zinc-blende BP (space group F-43m) | DFT-PBEsol | bulk modulus 170 GPa [observed: bulk modulus = 173 GPa (zinc blende, elastic measurements)]
orthorhombic germanium monosulfide (space group Pnma) | rev-vdW-DF2 | bulk modulus 32 GPa [observed: bulk modulus = 40.7 GPa (alpha-SnS type)]
Ga₅P₃As₂ (space group R3m) | SevenNet-l3i5 (machine-learned potential) | bulk modulus 66 GPa
cadmium metaarsenate (space group P3̄1m) | PET-OMat-S (machine-learned potential) | bulk modulus 128 GPa
In₂AlAs₂Sb (space group P3m1) | DFT-PBEsol | bulk modulus 54 GPa
Co7Si4 (space group P-6m2) | MACE-MPA-0 (machine-learned potential) | bulk modulus 216 GPa
SrNbRu₂Si₂ (space group P4mm) | MACE-MPA-0 (machine-learned potential) | bulk modulus 91 GPa
IrPtSi2 (space group Pmn21) | PET-OMat-S (machine-learned potential) | bulk modulus 202 GPa
wurtzite AlSb (space group P63mc) | BLYP | bulk modulus 42 GPa [observed: AlSb (zincblende, F-43m): bulk modulus = 58.2 GPa]
zincblende hafnium carbide (space group F4̄3m) | PET-OMat-S (machine-learned potential) | bulk modulus 154 GPa [observed: HfC (Fm-3m): bulk modulus = 241 GPa (298 K)]
PtAu (space group R3̄m) | DFT (LDA) | bulk modulus 249 GPa
MgCdZnTe₃ (space group P3m1) | DFT-PBE | bulk modulus 37 GPa
Hf₄CrN₅ (space group I4/m) | SevenNet-l3i5 (machine-learned potential) | bulk modulus 248 GPa
Cd2SeTe (space group R3m) | PET-OMat-S+D3(BJ) (machine-learned potential) | bulk modulus 43 GPa
fcc tin | PBE+rVV10L | bulk modulus 50 GPa [observed: Sn (I41/amd): bulk modulus = 58.2 GPa (cast)]
manganese selenide (space group Fm3̄m), under an applied pressure of 3 GPa | SevenNet-0 (machine-learned potential) | bulk modulus 76 GPa
Ga3P2As (space group P3m1) | SevenNet-l3i5 (machine-learned potential) | bulk modulus 67 GPa
simple cubic bismuth (space group Pm3̄m) | DFT-PBE | bulk modulus 46 GPa [observed: Bi (R-3m): bulk modulus = 30 GPa]
Be₃ZnSSe₃ (space group R3m) | PET-OMat-S (machine-learned potential) | bulk modulus 72 GPa
InGaAs₂ (space group P3m1) | CHGNet 0.3.0 (machine-learned potential) | bulk modulus 43 GPa
CdHgZnSe3 (space group P3m1) | MACE-MPA-0 (machine-learned potential) | bulk modulus 43 GPa
BiSbSTe2 (space group R3m) | PBE+D3(BJ) | bulk modulus 39 GPa
MoTi (space group Pm-3m) | PET-OMAD-S (machine-learned potential) | bulk modulus 161 GPa
Ge₅C₃ (space group P4̄3m) | DFT (LDA) | bulk modulus 146 GPa
WMoNi₃Al₇ (space group P312) | EAM (force field) (remark: doubtful: it relaxed to a cell whose proportions differ from the given one's by over 8%) | bulk modulus 85 GPa
TiVZn₆ (space group P4/mmm) | PET-MAD-S 1.6 (machine-learned potential) | bulk modulus 107 GPa
Sn₂CGe (space group P4̄m2) | SevenNet-l3i5 (machine-learned potential) | bulk modulus 72 GPa
RuCuAl₂ (space group Cmmm) | PET-MAD-S 1.6 (machine-learned potential) | bulk modulus 158 GPa
TaWMo₂ (space group P2/m) | RPBE | bulk modulus 253 GPa
galena (lead sulfide) (space group Fm3̄m), starting from the R3m structure | DFT (LDA) | bulk modulus 65 GPa [observed: bulk modulus = 52.9 GPa]
Sc₂GaAlN₄ (space group I4/mmm) | PET-MAD-S 1.6 (machine-learned potential) | bulk modulus 211 GPa
Ga₅AlAs₅Bi (space group P3m1) | MACE-MPA-0 (machine-learned potential) | bulk modulus 58 GPa